tetragonal AgO: theory against experiment

Volume
- calculated, LAK: 14.27 Å³/atom
- calculated, GGA-PBE: 14.15 Å³/atom
- calculated, PET-OMAD-S+D3(BJ) (machine-learned potential): 12.65 Å³/atom
- calculated, PET-OMat-S (machine-learned potential): 13.99 Å³/atom
- calculated, PET-OMAD-S (machine-learned potential): 13.22 Å³/atom
- calculated, GGA-PBEsol: 13.16 Å³/atom
- calculated, r2SCAN meta-GGA: 13.44 Å³/atom
- measured: 13.31 Å³/atom (diffraction)

Lattice constant c
- calculated, r2SCAN meta-GGA: 9.225 Å
- calculated, GGA-PBEsol: 9.233 Å
- measured: 9.122 Å (tetragonal, neutron powder diffraction)

Lattice constant a
- calculated, GGA-PBEsol: 6.754 Å
- calculated, r2SCAN meta-GGA: 6.828 Å
- measured: 6.833 Å (diffraction)